[GGA-PBE] Be₂CoNi₂Tm [Cmmm]: G-modulus = 82 GPa, elastic modulus = 207 GPa
[r²SCAN] GeN₄U₃ [P4/mmm]: mass per unit volume = 11.25 g/cc, energy relative to competing phases = 53 meV atom⁻¹, atomisation energy per atom = 6.34 eV per atom, electronic density of states at the Fermi level N(EF) = 0.72 per eV per atom
[r²SCAN] YPtIn [P-62m]: mass per unit volume = 10.18 g/cc, atomisation energy per atom = 5.19 eV per atom, electronic density of states at the Fermi level N(EF) = 0.82 per eV per atom
[r²SCAN] Ca3Mg2B14 [I4/mmm], no spin: mass per unit volume = 2.41 g/cc, atomisation energy per atom = 5.40 eV per atom, electronic density of states at the Fermi level N(EF) = 0.12 per eV per atom
[r²SCAN] HoInRh [P6̄2m] (remark: 4f levels left out): mean binding energy of hydrogen atoms occupying interstitial voids = 0.61 eV per atom, volume expansion upon H insertion = 2.0 %, hydrogen uptake in atoms per formula unit = 0.67, energy of the H-filled structure relative to competing phases = -10 meV atom⁻¹, average binding energy of inserted H = 0.61 eV
[the learned potential PET-OMATPES, at its own relaxed structure and not DFT's] MnO₆Pd₂ [P2/m]: MLIP-relaxed volume = 10.87 Å3/atom, ML-potential energy of formation for structures optimised with the same potential = -0.914 eV per atom, ML-potential decomposition energy (negative if stable, all structures relaxed with the same potential) = 29 meV atom⁻¹
[r²SCAN] AgBiCd2Se4 [P3m1]: formation energy from the elements = -0.48 eV per atom
[r²SCAN] Be2(PO4)F [P21]: mass per unit volume = 2.69 g/cc, atomisation energy per atom = 5.70 eV per atom
[r²SCAN] PaGe2Si [P42/mmc]: mass per unit volume = 9.01 g/cc, energy relative to competing phases = 35 meV atom⁻¹, atomisation energy per atom = 5.07 eV per atom, electronic density of states at the Fermi level N(EF) = 0.61 per eV per atom
[r²SCAN+rVV10] AsMg₃Sb [C2/c]: mass per unit volume = 3.50 g/cc, energy relative to competing phases = 35 meV atom⁻¹, atomisation energy per atom = 2.86 eV per atom
[PET-OMat, harmonic (on a structure that the potential relaxed and DFT didn't)] CeCs₂I₆K [Fm3̄m]: lowest zone-center optical phonon frequency (MLIP, imaginary shown as negative) = -25 cm^-1, ML-potential frequency of the top Gamma-point phonon excluding the LO shift = 137 cm^-1, MLIP-predicted frequency of the softest cell-doubling mode (negative for an unstable mode) = -24 cm^-1, largest imaginary phonon frequency from a machine-learning potential (given as negative, 0 if none) = -25 cm^-1, highest phonon frequency from a machine-learned interatomic potential = 151 cm^-1, MLIP frequency of the octahedral tilting mode (imaginary modes shown as negative) = -25 cm^-1
[r²SCAN] tavorite-type FeHO₅S: site magnetic moment (max.) = 3.92 μB, magnetisation μ0M = 0.00 T, min(E_non-FM) − EFM = -102 meV per magnetic atom [experimental value: FeHO5S (Pnma): ordered moment 4.55 μB (for Fe, 4.2 K, neutron powder diffraction)]
[GGA-PBE] GdLi₂ [Fd3̄m]: mass per unit volume = 3.91 g/cc, energy relative to competing phases = 89 meV atom⁻¹, atomisation energy per atom = 2.21 eV per atom, electronic density of states at the Fermi level N(EF) = 1.19 per eV per atom
[r²SCAN+rVV10] FeCl2·2H2O [C2/m]: volume per atom = 11.9 Å3/atom [experimental value: volume 12.57 Å³/atom (diffraction)]
[r²SCAN] Fe₂GeNNa [Cmcm]: formation energy from the elements = -0.07 eV per atom
[GGA-PBE] F₆NiSn [R3̄]: site magnetic moment (max.) = 1.67 μB, magnetisation μ0M = 0.00 T, min(E_non-FM) − EFM = -5 meV per magnetic atom
[r²SCAN] Ag7V2F9 [P1]: volume per atom = 15.1 Å3/atom
[r²SCAN] BrCsO₃ [R3m]: mass per unit volume = 4.30 g/cc, energy relative to competing phases = 135 meV atom⁻¹, atomisation energy per atom = 2.80 eV per atom
[HSE] AlAsO₄ [I4̄]: calculated bandgap = 6.59 eV
[r²SCAN] CsO₂Pt [C2/m]: site magnetic moment (max.) = 0.26 μB, magnetisation μ0M = 0.00 T, min(E_non-FM) − EFM = -17 meV per magnetic atom
[r²SCANh] BiLi₃S₄ [I4̄2m]: magnetic moment per atom = 0.00 μB per atom
[r²SCAN] Ag₂Li₂Sn [R3m]: formation energy from the elements = -0.24 eV per atom
[HSE] Cs3LuAl2O6 [Fdd2]: magnetic moment per atom = 0.00 μB per atom
[r²SCAN+rVV10] IrKNaO₄ [C2/c]: mass per unit volume = 5.19 g/cc, atomisation energy per atom = 4.27 eV per atom
[r²SCAN] Cd₂Cl₂CsP [P4̄m2]: volume per atom = 30.4 Å3/atom
[GGA-PBEsol] BeHfNi [Pnma]: calculated bandgap = 0.00 eV
[r²SCAN+U] F₆FeMoRb [I4̄m2]: site magnetic moment (max.) = 3.46 μB, magnetisation μ0M = 0.00 T
[HSE] B₂Lu₄O₉ [P2₁/c]: formation energy from the elements = -3.34 eV per atom
[r²SCAN] ordered Cd₀.₁₂₅Zn₀.₈₇₅ [P6̄m2]: formation energy from the elements = 0.05 eV per atom
[r²SCAN+rVV10] FeKMnS₃ [C222₁]: magnetic moment per atom = 0.00 μB per atom
[r²SCAN] PdZn [P213], no spin: incompressibility = 148 GPa
[GGA-PBE] Ge₆Mn₆Ti [Immm]: site magnetic moment (max.) = 2.08 μB, magnetisation μ0M = 0.78 T, Fermi-level spin polarization magnitude = 16 %, min(E_non-FM) − EFM = 42 meV per magnetic atom